Calculated properties

At the MACE-MPA-0 (machine-learned potential) level, TlTaO4 in Cmc21 shows a volume of 14.5 Å3/atom.

According to r2SCAN, Ir5Ni3Ge4 in Pmm2 has a volume of 13.6 Å3/atom.

According to PBEsol, YPaO4 in I4_1/amd has a volume of 12.6 Å3/atom.

At the LDA level, GaAlAsSb in R3m shows a volume of 25.1 Å3/atom.

According to PBEsol, V3CdN in Pm-3m (remark: doubtful) has a volume of 12.5 Å3/atom.

At the LDA level, cubic tripotassium bismuthide in Fm-3m (+2% uniaxial strain along [110]) shows a volume of 36.0 Å3/atom. Experimentally, unstrained K3Bi (P63/mmc) has a volume of 45.17 Å³/atom (diffraction).

According to SCAN, PbSn4Se5 in I4/mmm (+2.25% uniaxial strain along [100]) has a volume of 27.6 Å3/atom.

At the PBEsol level, MgCdZnO3 in P2_1 (-3% biaxial strain in the (001) plane) (remark: doubtful: it relaxed to a cell whose proportions differ from the given one's by over 8%) shows a volume of 12.8 Å3/atom.